Formula, Space group, System, Method, Remark, Result, expt.
CrSb2, Pnnm, "Se-for-Sb substitution, 1 out of 16", PBE, not the ground state, energy of substitution -0.7 eV, -
ordered CdS0.5Se0.5 (100) surface, P4/nmm, 10.0 Å thin film, r²SCAN, -, surface energy γ 0.7 J/m2, -
Li2FeNiO4, I-4m2, -, PBEsol, -, maximum site-projected spin moment 2.782 Bohr magnetons, -
Zn3F2Br4, I4/mmm, -, LDA, -, directionally averaged hole effective mass (harmonic mean) 1.131 m_e, -
Al5GaP6, P31m, -, PBE, -, enthalpy of mixing ΔH_mix from the P63mc end members GaP and AlP 1.511 meV per atom, -
Ti2TaAl3 (110) surface, Pmmm, 9.2 Å thin film, optB86b-vdW, -, work function φ 4.6 eV, -
FeB-type LaSi (010) surface, -, 7.9 Å thin film, PBE+D3(BJ), -, calculated E_g 0.0 eV, "bulk LaSi (Pnma): band gap = 0 eV (a metal, no gap)"
MgMnO2, C2/m, "Fe-for-Mn substitution, 1 out of 8", HSE06, -, calculated largest gap near E_F 3.311 eV; calculated occupied-unoccupied gap 3.311 eV; total magnetic moment per cell 1 Bohr magnetons; maximum site-projected spin moment 4.533 Bohr magnetons, -
rutile MgF2, P42/mnm, "(001) surface, 7.7 Å film", LDA, -, surface energy γ 1.4 J/m2, -
alpha-SnO, -, -, LDA, -, "near-Fermi-level density of states (DOS, window half-width ≈ 0.2 eV) 0.032 states/eV per atom", -
Hf2N2S, Immm, "neutral S vacancy, 25-atom simulation cell, with respect to the elemental phases", PBEsol, -, defect formation enthalpy ΔH_f 4.4 eV, -
Cd2HgS2Se, P3m1, -, MS2, -, calculated E_g 0.4 eV, -